Relaxed structures from a DFT study of interstitial Pd in BaTiO3 (R3m)

They can include metastable forms and reference structures, such as a clean host or a free molecule. Learned potentials proposed many of the starting structures, and made any amorphous part.

A periodic cell (Ba12O36PdTi12, charge +2), relaxed in DD-RSH-CAM with forces of up to 0.11 eV/Å left:
61
Lattice="-5.6797 6.5584 -4.6628 2.8399 8.198 4.6628 5.6797 6.5584 -4.6628" pbc="T T T"
O 2.936 9.77 -6.872
O 1.345 12.343 -6.877
O -0.053 14.712 -6.858
O -2.838 9.836 -6.842
O -1.441 12.292 -6.825
O 1.395 17.261 -6.815
Ti 0.076 13.152 -5.9
Pd -1.408 10.64 -5.697
Ba 2.81 11.425 -4.685
Ba -5.645 6.524 -4.632
O -2.82 6.57 -4.594
O -1.415 9.015 -4.554
O 1.402 13.909 -4.575
O 4.173 13.919 -4.581
O 2.829 16.262 -4.572
O 2.88 6.503 -4.517
O 1.347 9.04 -4.497
O 4.223 8.989 -4.51
O -0.014 11.453 -4.532
O 1.412 18.854 -4.491
Ti 5.583 9.791 -3.575
Ti 2.812 14.654 -3.633
Ti 0.094 9.766 -3.458
Ba 3.256 17.788 -2.608
Ba -2.883 8.269 -2.368
Ba -0.062 13.075 -2.351
Ba 0.045 3.31 -2.301
O -1.458 5.794 -2.268
Ba 2.827 8.136 -2.271
Ba 5.619 13.136 -2.297
O -0.069 8.218 -2.242
O 1.396 10.649 -2.227
O -1.517 10.693 -2.202
O 4.164 10.659 -2.188
O 2.818 13.06 -2.246
O 4.393 15.541 -2.192
O -1.371 15.628 -2.204
O 1.381 15.577 -2.236
O 1.274 5.816 -2.147
O -2.878 13.08 -2.143
Ti -0.131 6.569 -1.29
Ti 2.844 11.468 -1.26
Ti -2.859 11.472 -1.25
Ti 0.041 16.266 -1.249
Ti 5.807 16.345 -1.234
Ba 0.02 9.821 -0.007
Ba 5.677 9.839 0.011
Ba 2.904 14.755 -0.031
O -0.164 4.888 0.13
O 2.819 9.874 0.132
O -1.302 12.345 0.092
O 4.316 12.32 0.113
O 1.417 12.362 0.096
O 1.285 2.53 0.174
O 4.154 7.447 0.165
O 1.392 7.534 0.175
Ba 2.352 5.197 0.314
Ti 0.096 13.139 1.028
Ti 5.724 13.084 1.047
Ti 2.835 8.3 1.086
O 1.466 9.044 2.503

A periodic cell (Ba12O36PdTi12, charge +3, atomic moments summing to 0.9 μB), relaxed in r2SCAN with forces of up to 0.11 eV/Å left:
61
Lattice="-5.6797 6.5584 -4.6628 2.8399 8.198 4.6628 5.6797 6.5584 -4.6628" pbc="T T T"
O -2.831 9.801 -6.921
Ba -0.02 9.852 -6.947
O -1.308 12.235 -6.916
O 1.465 12.324 -6.856
O 0.131 14.739 -6.93
O 1.428 17.256 -6.947
O 2.838 9.845 -6.824
Ti 0.121 13.054 -5.861
Ba -2.788 11.484 -4.679
Ba -0.004 16.356 -4.657
O -2.814 6.578 -4.56
Ba 0.039 6.568 -4.622
O -1.36 9.044 -4.574
O 4.387 9.047 -4.614
O -4.218 9.058 -4.592
Ba 2.896 11.431 -4.612
O 0.038 11.478 -4.564
O 2.716 16.411 -4.583
O 1.431 9.027 -4.504
O 1.422 13.919 -4.547
O 4.2 14.002 -4.544
Ti 5.806 9.784 -3.559
Ti 0.031 9.859 -3.601
Ti 2.788 14.691 -3.538
Ba 3.276 7.952 -2.612
O 1.416 5.769 -2.252
Ba -2.776 8.198 -2.299
Ba 0.013 13.078 -2.257
Ba 5.69 13.158 -2.334
O -1.413 15.571 -2.255
O -1.366 5.78 -2.223
O 0.061 8.249 -2.193
O -1.479 10.695 -2.205
O 1.417 10.689 -2.221
O 4.225 10.681 -2.226
O 2.831 13.121 -2.238
O 1.387 15.578 -2.227
O 4.256 15.609 -2.16
Ti 0.04 6.389 -1.162
Ti -2.894 11.411 -1.218
Ti 2.955 11.561 -1.206
Ti 0.048 16.393 -1.234
Ti 5.707 16.388 -1.215
Pd 1.452 9.027 -1.082
Ba -2.775 14.726 -0.001
O 5.713 14.656 0.045
O 0.043 4.934 0.061
O 1.43 7.39 0.088
O 4.223 7.417 0.096
O 2.797 9.829 0.06
O 1.385 12.326 0.122
O 4.261 12.275 0.068
O 7.06 12.284 0.059
O -1.435 12.416 0.128
Ba -0.436 10.093 0.364
Ti 5.727 13.045 1.082
Ti 0.042 13.183 1.113
Ti 2.946 8.078 1.27
Ba 2.84 11.447 2.341
O 2.826 6.572 2.386
O 1.388 9.056 2.397

A periodic cell (Ba12O36PdTi12, charge +1, atomic moments summing to 1 μB), relaxed in r2SCAN with forces of up to 0.15 eV/Å left:
61
Lattice="-5.6797 6.5584 -4.6628 2.8399 8.198 4.6628 5.6797 6.5584 -4.6628" pbc="T T T"
Ba 0.018 13.082 -9.279
O 1.344 12.326 -6.932
Pd -1.435 10.685 -5.813
Ti 0.046 13.06 -5.83
O -2.899 6.599 -4.664
Ba 0.021 6.57 -4.658
Ba 2.83 11.439 -4.657
O 4.154 13.964 -4.652
O 2.817 16.405 -4.707
O 2.805 6.586 -4.637
O -1.48 8.946 -4.572
O 4.199 9.007 -4.598
O 1.345 9.064 -4.621
O 0.051 11.582 -4.556
O 1.385 13.976 -4.625
Ba 0.016 16.386 -4.635
Ti -2.699 4.906 -3.484
Ti 2.851 14.631 -3.529
Ti 5.674 9.733 -3.427
Ti 0.076 9.783 -3.442
Ba 3.239 17.792 -2.605
O -1.482 5.801 -2.363
O 4.229 5.898 -2.351
O -2.77 3.346 -2.346
Ba 0.002 3.298 -2.259
O 1.332 5.796 -2.258
Ba -2.864 8.217 -2.31
Ba 2.813 8.18 -2.267
O 5.634 8.239 -2.276
O -0.055 8.273 -2.313
O -1.52 10.713 -2.329
O 1.375 10.66 -2.275
O 4.161 10.679 -2.263
O 6.971 10.675 -2.252
Ba -0.009 13.111 -2.309
O 2.791 13.129 -2.328
Ba 5.629 13.126 -2.288
O 4.287 15.512 -2.307
O 1.365 15.63 -2.271
Ti -2.765 11.443 -1.152
Ti 2.875 11.432 -1.152
Ti 0.008 6.551 -1.145
Ti 0.067 16.322 -1.129
Ti 5.774 16.291 -1.107
O -1.435 12.299 -0.053
O -0.146 5.004 -0.001
O 1.285 7.45 0.014
Ba 0.04 9.815 0.015
O 4.237 12.347 0.022
O 1.394 12.363 0.026
O 1.326 2.524 0.093
O 4.155 7.422 0.092
O 2.803 9.898 0.06
O 7.039 12.334 0.104
Ba 2.416 5.153 0.353
Ti 5.686 13.048 1.144
Ti 2.931 8.244 1.239
O 5.535 11.479 2.294
O 2.76 6.645 2.42
O 4.216 9.039 2.376
O 1.393 9.066 2.414
